crystal, space group, case, method, remark, result, experimental value
W2Ta2S3Te3Se2, P3m1, -, rVV10, -, lattice parameter a 3.454 Å; c 26.55 Å; volumetric mass density 8.272 g/cm³; average nearest-neighbour interatomic distance 2.602 Å; mean W–neighbor distance (6 nearest neighbors) 2.586 Å, -
CsLaHfZrO6, No. 38, 2 + 2 superlattice, r²SCAN, -, enthalpy of formation -3.4 eV per atom, -
RbLaHf2O6, No. 38, -, GGA-PBEsol, -, average electron effective mass 0.65 m_e, -
LiAsSe2, No. 8, -, GW (G0W0@PBE), -, theoretical bandgap 0.6 eV, LiAsSe2 (Cc): band gap = 1.11 eV (powder)
InSbSe2Te, -, "sheet, two layers, turned 180°, Te over Se", PBE+D4+SOC, doubtful, electron affinity (EA) 5.5 eV, -
TaSF2, No. 123, -, GGA-PBE, doubtful: it includes the strain energy of another functional's geometry, enthalpy of formation -2.0 eV per atom, -
InGaTe2, -, "2D sheet, two layers, turned 180°, Te over Te", PBE+D4, doubtful, electron affinity (EA) 4.0 eV, -
PdPtAu2, No. 187, 1 + 1 superlattice, GGA-PBEsol, -, density of states within about 0.4 eV of the Fermi energy 0.651 states/eV per atom; Voigt–Reuss–Hill shear modulus 52.60 GPa; Hill-averaged Young's modulus 145.5 GPa; elastic modulus C11 320.1 GPa; elastic modulus C12 174.0 GPa; elastic modulus C13 146.8 GPa, -
MoVS4, No. 187, -, rev-vdW-DF2, -, magnetic moment 0.1 μB/atom, -
rock-salt AlAs, -, -, GGA-PBE, -, volumetric mass density 4.532 g/cm³; average nearest-neighbour interatomic distance 2.653 Å; lattice parameter a 5.305 Å; mean As–neighbor distance (6 nearest neighbors) 2.653 Å, "AlAs (zincblende, F-43m): density = 3.76 g/cm³ (calculated from lattice parameter)"
LaCeCu2Sn2, No. 187, 2 + 2 superlattice, GGA-PBE, -, largest local spin magnetic moment μ_spin 0.657 μB, -
SiGe, No. 51, 4 + 4 superlattice, GFN1-xTB (tight binding), -, volume 23 Å³ per atom, -
Bi2Te2S, -, "2D sheet, two layers, turned 180°, Te over S", HSE06@PBE, -, ionisation energy 5.4 eV, -
BiSbTe3, -, "2D sheet, two layers, parallel, Te over Sb", PBE+D3(BJ), -, lattice parameter a 4.291 Å; average nearest-neighbour interatomic distance 3.053 Å; thickness d from the bottommost to the topmost atom 17.93 Å; distance between the centres of the two layers 10.44 Å, -
ZnHgS2, P3m1, -, Stillinger-Weber (force field), -, Voigt–Reuss–Hill shear modulus 28.10 GPa; Hill-averaged Young's modulus 76.09 GPa; elastic modulus C11 130.3 GPa; elastic modulus C12 67.37 GPa; elastic modulus C13 63.94 GPa; elastic modulus C33 130.1 GPa, -
Pd2NiPtGe4, No. 6, 1 + 1 superlattice, r²SCAN, doubtful: it includes the strain energy of another functional's geometry, enthalpy of formation -0.4 eV per atom, -
Cu, Fm-3m, -, GGA-PBEsol, -, volume 11 Å³ per atom, volume = 11.81 Å³/atom (diffraction)
ZnCdSe2, No. 156, -, PBE+D3, -, theoretical bandgap 0.6 eV, "ZnCdSe2 (alloy, F-43m): band gap = 2.1 eV (experimental value quoted from Adachi's 2009 compilation)"
ScSbSe2Te, -, "2D sheet, two layers, parallel, Te over Sb", PBE+D3(BJ), -, lattice parameter a 3.985 Å; average nearest-neighbour interatomic distance 2.803 Å; thickness d from the bottommost to the topmost atom 16.61 Å; distance between the centres of the two layers 9.824 Å, -
InGaAl2N4, No. 156, 2 + 2 superlattice, GGA-PBEsol, -, theoretical bandgap 0.9 eV, -
AuCuSn, No. 139, -, MACE-MPA-0 (machine-learned potential), -, volume 19 Å³ per atom, -
MnFeNi2Ge2, No. 164, 1 + 1 superlattice, optB86b-vdW, -, enthalpy of formation -0.2 eV per atom, -
InSe, -, "2D sheet, two layers, turned 180°, Se over In", PBE+D3(BJ), -, bilayer E_bind per unit area 0.293 J/m2, -
SrCaScReO6, No. 216, 1 + 1 superlattice, GGA-PBEsol, -, density of states within about 0.4 eV of the Fermi energy 0.386 states/eV per atom, -